Calculated properties

When NaMg2Cr2F14 (space group C2/m, monoclinic) is calculated with r2SCAN+U, the formation energy is -2.96 eV per atom.
We ran r2SCAN meta-GGA on ScRuN (space group P42/mmc, tetragonal) and found that its formation energy is -0.81 eV per atom.
We ran r2SCAN with spin-orbit coupling, self-consistent on ZrFe4P2 (space group P42/mnm, tetragonal) and found that its self-consistent anisotropy constant K in r2SCAN is 1.13 MJ/m³ and its self-consistent anisotropy energy per magnetic atom in r2SCAN is 0.158 meV.
When copper niobium sulfide (space group I-4, tetragonal) is calculated with r2SCAN meta-GGA, the bulk modulus is 45 GPa.
When Au2CmBr5 (space group P-1, triclinic) is calculated with r2SCAN+rVV10, the volume is 28.8 Å³ per atom.
We ran r2SCAN+U on Ca2TiVO6 (space group P21/c, monoclinic) and found that its formation energy is -3.20 eV per atom.
When Pr2Cd3Sb4 (space group C2/c, monoclinic) is calculated with r2SCAN+rVV10, the volume is 26.8 Å³ per atom.
We ran r2SCAN+U+rVV10 on BiTiSiO5 (space group P1, triclinic) and found that its magnetic moment is 0.00 μB per atom.
We ran a fit to the RPA's screening (on r2SCAN's bands) on indium vanadate (space group P21/m, monoclinic) and found that its inverse range of the screening is 1.46 Å⁻¹.
We ran r2SCAN meta-GGA on Ba4TaV3O12 (space group Immm, orthorhombic) and found that its formation energy is -3.08 eV per atom.
When rhombohedral LaAlO3 (space group R-3c) is calculated with an optimally tuned hybrid with spin-orbit coupling, the calculated band gap is 6.09 eV. Experiment gives it a band gap of 5.6 eV (single crystal, optical measurement).
We ran r2SCAN meta-GGA on CaMnTiN3 (space group Pmmn) and found that its volume is 11.7 Å³ per atom.
We ran r2SCAN meta-GGA on TaFe4 (space group I4/mmm, tetragonal) and found that its largest atomic moment is 2.85 μB, its magnetisation is 0.00 T, its size of the spin polarisation at Fermi level is 0.00 % and its lead of parallel spins over the best other order is -8 meV per magnetic atom.
When Ni3Pd4Cu (space group P4mm, tetragonal) is calculated with r2SCAN meta-GGA, the volume is 13.0 Å³ per atom.
We ran r2SCAN meta-GGA on PtAl4Ge5 (space group P-4m2) and found that its magnetic moment is 0.00 μB per atom.
We ran r2SCAN meta-GGA on the (110) Pb2TiTcO6 surface (space group C2/m, monoclinic) and found that its surface energy is 0.87 J/m².
When Fe3Sb2O4Br4 (space group Cmce, orthorhombic) is calculated with r2SCAN+U+rVV10 (remark: the magnetic order is undecided), the magnetic moment is 0.00 μB per atom.
When RbCuGe2Te3 (space group P63/m) is calculated with HSE06 hybrid DFT, the calculated band gap is 0.73 eV.
When Sc3AsO6 (space group R-3, rhombohedral) is calculated with r2SCAN+rVV10, the magnetic moment is 0.00 μB per atom.
When Sr2FeTi2N5 (space group Immm, orthorhombic) is calculated with r2SCAN meta-GGA, the volume is 13.2 Å³ per atom.
When iron(II) molybdate (space group P-421m, tetragonal) is calculated with r2SCAN+U, the largest atomic moment is 3.95 μB, the magnetisation is 0.00 T and the lead of parallel spins over the best other order is -107 meV per magnetic atom.
We ran r2SCAN+rVV10 on sodium aluminate (space group I-42d, tetragonal) and found that its bulk modulus is 86 GPa.
When Rh3PtIn2Sb2 (space group P2/m, monoclinic) is calculated with r2SCAN meta-GGA, the bulk modulus is 143 GPa.
We ran r2SCAN meta-GGA on Mg4Co2Pd5Sb4 (space group P-42m) and found that its density is 7.83 g/cm³, its energy above competing phases is 140 meV/atom, its cohesive energy is 3.56 eV/atom and its states at Fermi level is 0.26 per eV per atom.